LC-ωPBE predicts that CuFeSe2 in P-42m (on the r2SCAN structure) has a theoretical smallest direct gap of 5.87 eV.
B3LYP gives B1 common salt a high-frequency dielectric constant ε∞ of 2.35. Measurements on it find an electronic permittivity of 2.25 (cubic).
HSEsol predicts that KAsSe2 in #9 has a theoretical band gap of 2.33 eV.
r2SCAN+rVV10 predicts that Ti3SiC2 in P63/mmc has an E_coh of 6.79 eV/atom.
LAK predicts that Cu2ZnSnS4 in I-4 has a formation energy of -0.63 eV/atom. In experiments on Cu2ZnSnS4 (I-4), the formation enthalpy is -467.6 kJ/mol, or -0.6058 eV/atom.
BEEF-vdW gives ZnSO4·7H2O in P212121 a theoretical band gap of 4.49 eV.
revTPSS gives alpha-niobium(IV) oxide in #88 a lattice parameter a of 13.732 Å and a c of 6.018 Å. Experiment gives it a = 13.7, c = 5.987 Å (low-temperature tetragonal, 298 K).
HSEsol predicts that cubic zinc telluride has a bulk modulus of 52 GPa. In experiments on ZnTe (F-43m), the bulk modulus is 50 GPa.